DFT results

## HfGeO4 (P4/nbm, no. 125)
DFT-PBEsol results
E_VRH: 199.9 GPa

## hafnium nitride (HfN) (Fm-3m, no. 225), at the lattice parameters of InN
DFT-PBEsol results
remark: doubtful
E_VRH: 315.1 GPa
elastic constant C11: 421.0 GPa
νH: 0.231
longitudinal sound velocity vl (polycrystalline): 5.349 km s⁻¹
expt.: unstrained HfN (Fm-3m): Young's modulus 420 GPa (ceramic, 298 K, stoichiometric, porosity unknown), C11 679 GPa (295 K, neutron scattering); unstrained HfN (cubic, Fm-3m): Poisson's ratio 0.25

## manganese silicide (MnSi2) (I4/mmm, no. 139)
DFT (LDA) results
E_VRH: 333.2 GPa
νH: 0.234
longitudinal sound velocity vl (polycrystalline): 8.423 km s⁻¹
transverse elastic wave velocity in the polycrystal: 4.965 km s⁻¹
Debye temperature ΘD from the average sound velocity: 731.5 K

## manganese nitride (MnN) (Fm-3m, no. 225)
DFT-PBEsol results
remark: not the ground state; doubtful
E_VRH: 393.6 GPa
elastic constant C11: 499.1 GPa
elastic constant C12: 128.6 GPa
νH: 0.240
longitudinal sound velocity vl (polycrystalline): 8.178 km s⁻¹

## Ni
DFT-PBEsol results
remark: doubtful
E_VRH: 275.1 GPa
elastic constant C11: 313.4 GPa
νH: 0.299
longitudinal sound velocity vl (polycrystalline): 6.264 km s⁻¹
expt.: Young's modulus 207 GPa (bulk), C11 250.8 GPa (fcc, single crystal, 300 K, adiabatic), Poisson's ratio 0.31 (fcc, 298 K), longitudinal speed of sound 5480 m/s (polycrystal, unmagnetized)